Computed values

formula; space group; case; functional; remark; result; measured
NbZnGa; P4/nmm; (100) face, 3.7-Å-thick slab; r2SCAN; -; work function φ 4.23 eV; -
CaTi2O4; Cmcm; Re substituting for Ti, 1 in 12; rev-vdW-DF2; -; density of states within about 0.4 eV of the Fermi energy 0.405 states/eV per atom; -
Sn3SiGe4; Cm; neutral Ge vacancy (V_Ge) (site 8 of 8), 48-atom supercell, referenced to the pure elements; PET-OMat-S (machine-learned potential); doubtful: a label or description may not fit the structure that was computed; ΔE_f 1.64 eV; -
Ga6Al2AsSb7; P3m1; neutral As-on-Al antisite (site 1 of 2), 48-atom cell, from the pure elements; r2SCAN+D3(BJ)-ATM; doubtful: it includes the strain energy of another functional's geometry; ΔE_f 1.67 eV; -
MgPb2SnS4; P-1; neutral Pb vacancy (V_Pb), 32-atom supercell, referenced to the pure elements; LAK; doubtful: it includes the strain energy of another functional's geometry; ΔE_f 0.77 eV; -
HfZrTa2Ge2; I4mm; W substituting for Ta, 1 in 10; PBEsol; -; substitution energy 0.32 eV; -
galena (PbS); Fm-3m; Se substituting for Pb, 1 in 16; r2SCAN0; doubtful; "computed largest energy gap near the Fermi level 1.513 eV; computed HOMO-LUMO energy gap ΔE_HL 1.513 eV"; undoped PbS (Fm-3m): band gap 0.41 eV (powder, diffuse reflectance)
chalcopyrite MgGeAs2; -; Ta-on-Ge substitution (Ta_Ge), 1/8 substitution; r2SCAN; -; substitution energy 0.68 eV; -